Calculated properties

At the r2SCAN meta-GGA level, SnCu in No. 63 shows a mean atomic volume of 18.2 Å3/atom. In experiments on SnCu (P63/mmc), the volume is 19.33 Å³/atom (diffraction).
According to r2SCAN meta-GGA, MgAg₂Al₂ in No. 12 (+3.6% biaxial strain in the (001) plane) has a mean atomic volume of 17.9 Å3/atom.
At the r2SCAN+rVV10 level, LaRuCoB₂ in No. 119 shows a mean atomic volume of 14.5 Å3/atom.
At the DFT (PBEsol) level, ordered Cd₀.₂₅Zn₀.₇₅S in No. 160 (at 3 GPa) shows a mean atomic volume of 19.7 Å3/atom.
At the PET-OMat-S (machine-learned potential) level, CdSiPBi in No. 24 (+1.2% uniaxial strain along [010]) shows a mean atomic volume of 27.7 Å3/atom.
According to r2SCAN+SOC, PtPd₂Al in No. 123 has a mean atomic volume of 14.6 Å3/atom.
According to r2SCAN meta-GGA, Cs2ClBr in P4/mmm has a mean atomic volume of 46.1 Å3/atom.
According to HSE06+D3(BJ), beta-gold monoselenide in No. 12 (+0.5% uniaxial strain along [001]) has a mean atomic volume of 22.2 Å3/atom. When unstrained AuSe (C2/m) is measured, the volume is 23.02 Å³/atom (diffraction).
At the vdW-DF3-opt2 level, CuAgB₂O₄ in No. 5 shows a mean atomic volume of 11.5 Å3/atom.
At the r2SCAN+rVV10 level, MgIr₂Ga in No. 123 shows a mean atomic volume of 13.9 Å3/atom.
According to PET-OMat-S (machine-learned potential), ordered MgTe₀.₂₅Se₀.₇₅ in No. 221 (-1% biaxial strain in the (111) plane) has a mean atomic volume of 22.1 Å3/atom.
According to MACE-MPA-0 (machine-learned potential), SrLu₂S₄ in No. 227 has a mean atomic volume of 27.3 Å3/atom.